| Crystal | Symmetry | System | Functional | Result | experiment |
|---|---|---|---|---|---|
| CdZn3S2Se2 | P3m1 | - | Stillinger-Weber (force field) | Voigt–Reuss–Hill shear modulus 31.73 GPa; Young's modulus (Voigt–Reuss–Hill average) 83.28 GPa; C11 118.4 GPa; C12 53.41 GPa; C13 49.43 GPa; C33 123.6 GPa | - |
| wurtzite SiGe | P63mc | - | DFT (PBEsol) | Voigt–Reuss–Hill shear modulus 55.76 GPa; Young's modulus (Voigt–Reuss–Hill average) 136.4 GPa; total-energy difference E − E_Cm 20.76 meV/atom | - |
| tetragonal FeAu7 | I4/mmm | - | EAM (force field) | Voigt–Reuss–Hill shear modulus 38.86 GPa; Young's modulus (Voigt–Reuss–Hill average) 108.7 GPa; Hill-averaged Poisson ratio 0.398; longitudinal wave velocity of the polycrystalline aggregate 3.535 km/s; transverse acoustic velocity vT in polycrystalline form 1.454 km/s; elastic Debye temperature θD 193.6 K | - |
| rhombohedral Cd2AsI | R3m | - | PET-OMat-S+D3(BJ) (machine-learned potential) | Voigt–Reuss–Hill shear modulus 6.59 GPa; Young's modulus (Voigt–Reuss–Hill average) 18.22 GPa; C11 61.46 GPa; C12 34.69 GPa; C13 8.78 GPa; C33 29.97 GPa | - |
| cubic SnI4 (tin tetraiodide) | P-43m | - | PET-OMat-S+D3(BJ) (machine-learned potential) | Voigt–Reuss–Hill shear modulus 4.42 GPa; Young's modulus (Voigt–Reuss–Hill average) 10.19 GPa; C11 9.69 GPa; C12 2.46 GPa; C44 5.07 GPa; Hill-averaged Poisson ratio 0.151 | - |
| cubic As2Sn2O7 | Fd-3m | - | MACE-MPA-0 (machine-learned potential) | Voigt–Reuss–Hill shear modulus 72.86 GPa; Young's modulus (Voigt–Reuss–Hill average) 188.6 GPa; C11 293.5 GPa; C12 82.40 GPa; C44 56.63 GPa; Hill-averaged Poisson ratio 0.294 | - |
| rhombohedral InBiNi2O6 | R3 | - | CHGNet 0.3.0 (machine-learned potential) | Voigt–Reuss–Hill shear modulus 36.44 GPa; Young's modulus (Voigt–Reuss–Hill average) 96.44 GPa; C11 161.1 GPa; C12 90.20 GPa; C13 66.00 GPa; C33 96.22 GPa | - |
| MnVP2 | P-3m1 | - | PET-OMat-S (machine-learned potential) | Voigt–Reuss–Hill shear modulus 92.42 GPa; Young's modulus (Voigt–Reuss–Hill average) 228.9 GPa; C11 189.4 GPa; C12 72.73 GPa; C13 157.1 GPa; C33 331.7 GPa | - |
| quartz (silicon dioxide) | P3121 | - | rev-vdW-DF2 | Voigt–Reuss–Hill shear modulus 41.84 GPa; Young's modulus (Voigt–Reuss–Hill average) 96.20 GPa; C11 83.62 GPa; C12 20.53 GPa; C13 22.26 GPa | shear modulus 44.3 GPa (295 K, Voigt-Reuss-Hill average of measured elastic constants), Young's modulus 76 GPa (quartz, single crystal, whisker, tensile along whisker axis), C11 86.05 GPa (alpha quartz, single crystal), C12 7 GPa (experiment quoted from Kushibiki et al.), C13 11.9 GPa (experiment quoted from Kushibiki et al.) |
| cubic perovskite SrNbO3 | Pm-3m | - | DFT (PBE) | Voigt–Reuss–Hill shear modulus 83.99 GPa; Young's modulus (Voigt–Reuss–Hill average) 217.1 GPa; C11 345.3 GPa; C12 88.39 GPa; C44 62.78 GPa; Hill-averaged Poisson ratio 0.292 | - |
| monoclinic BiPO5 | Cc | - | MACE-MPA-0 (machine-learned potential) | Voigt–Reuss–Hill shear modulus 25.28 GPa; Young's modulus (Voigt–Reuss–Hill average) 61.45 GPa | - |
| RhTe | Fm-3m | - | PET-OMAD-S (machine-learned potential) | Voigt–Reuss–Hill shear modulus 28.36 GPa; Young's modulus (Voigt–Reuss–Hill average) 79.03 GPa; total-energy difference E − E_P63/mmc 252.5 meV/atom | - |
| trigonal Ti2MoN3 | P-3m1 | - | MACE-MPA-0 (machine-learned potential) | Voigt–Reuss–Hill shear modulus 103.4 GPa; Young's modulus (Voigt–Reuss–Hill average) 273.2 GPa; C11 414.6 GPa; C12 184.4 GPa; C13 211.5 GPa; C33 279.6 GPa | - |
| Hg4ZnSeTe4 | I-4 | - | Stillinger-Weber (force field) | Voigt–Reuss–Hill shear modulus 16.05 GPa; Young's modulus (Voigt–Reuss–Hill average) 43.11 GPa; C11 64.89 GPa; C12 35.20 GPa; C13 37.36 GPa; C33 61.75 GPa | - |
| tetragonal IrCu2 | I4/mmm | - | PET-OMat-S (machine-learned potential) | Voigt–Reuss–Hill shear modulus 67.71 GPa; Young's modulus (Voigt–Reuss–Hill average) 182.2 GPa; C11 287.9 GPa; C12 151.2 GPa; C13 174.9 GPa; C33 210.0 GPa | - |
| monoclinic NaMnO2 (sodium manganese(III) oxide) | C2/m | lattice parameters set to NaNiO2 values | PET-OMat-S (machine-learned potential) | Voigt–Reuss–Hill shear modulus 79.61 GPa; Young's modulus (Voigt–Reuss–Hill average) 201.4 GPa; Hill-averaged Poisson ratio 0.265; longitudinal wave velocity of the polycrystalline aggregate 7.473 km/s; transverse acoustic velocity vT in polycrystalline form 4.224 km/s; elastic Debye temperature θD 644.4 K | - |
| Janus SnSSe | P3m1 | - | rev-vdW-DF2 | Voigt–Reuss–Hill shear modulus 19.73 GPa; Young's modulus (Voigt–Reuss–Hill average) 49.62 GPa; C11 105.3 GPa; C12 29.32 GPa; C13 17.88 GPa | - |
| orthorhombic SiC (carborundum) | Imm2 | - | GFN1-xTB (tight binding) | Voigt–Reuss–Hill shear modulus 66.63 GPa; Young's modulus (Voigt–Reuss–Hill average) 178.3 GPa; Hill-averaged Poisson ratio 0.338; longitudinal wave velocity of the polycrystalline aggregate 9.698 km/s; transverse acoustic velocity vT in polycrystalline form 4.798 km/s; elastic Debye temperature θD 710.4 K | SiC (3C, F-43m): Debye temperature 1200 K (quoted as acoustic-phonon Debye temperature, approximate); SiC (4H, P63mc): Poisson's ratio 0.14 (single crystal, 298 K); SiC (phase not stated): Young's modulus 480 GPa (fibre), longitudinal speed of sound 11800 m/s (ceramic, 1.8% porosity), transverse speed of sound 7.27 km/s (approximate); SiC (α, P63mc): shear modulus 191 GPa (polycrystal, dynamic resonance) |
| tetragonal GeSi4C5 | I-4 | - | MACE-MPA-0 (machine-learned potential) | Voigt–Reuss–Hill shear modulus 150.3 GPa; Young's modulus (Voigt–Reuss–Hill average) 362.8 GPa; C11 370.4 GPa; C12 102.0 GPa; C13 146.4 GPa; C33 326.5 GPa | - |
| rhombohedral ScGaO3 | R32 | - | MACE-MPA-0 (machine-learned potential) | Voigt–Reuss–Hill shear modulus 76.42 GPa; Young's modulus (Voigt–Reuss–Hill average) 200.5 GPa; C11 304.9 GPa; C12 140.8 GPa; C13 112.0 GPa; C33 264.7 GPa | - |
| Zr2TiNiSi4 | Pm | - | MACE-MPA-0 (machine-learned potential) | Voigt–Reuss–Hill shear modulus 38.13 GPa; Young's modulus (Voigt–Reuss–Hill average) 104.1 GPa; Hill-averaged Poisson ratio 0.365; longitudinal wave velocity of the polycrystalline aggregate 5.762 km/s; transverse acoustic velocity vT in polycrystalline form 2.656 km/s; elastic Debye temperature θD 358.0 K | - |
| tetragonal CrHfN2 | P4/mmm | - | PET-OMat-S (machine-learned potential) | Voigt–Reuss–Hill shear modulus 127.5 GPa; Young's modulus (Voigt–Reuss–Hill average) 320.3 GPa; C11 399.5 GPa; C12 147.5 GPa; C13 105.2 GPa; C33 456.8 GPa | - |
| rhombohedral YSc3As4 | R-3m | - | PET-OMAD-S (machine-learned potential) | Voigt–Reuss–Hill shear modulus 51.56 GPa; Young's modulus (Voigt–Reuss–Hill average) 128.2 GPa; C11 147.4 GPa; C12 42.67 GPa; C13 58.38 GPa; C33 133.4 GPa | - |
| Mg3ZnO4 | P4/mmm | - | rigid-ion Morse (force field) | Voigt–Reuss–Hill shear modulus 103.5 GPa; Young's modulus (Voigt–Reuss–Hill average) 258.8 GPa; total-energy difference E − E_P3m1 -127.7 meV/atom; Hill-averaged Poisson ratio 0.251; longitudinal wave velocity of the polycrystalline aggregate 8.346 km/s; transverse acoustic velocity vT in polycrystalline form 4.815 km/s | - |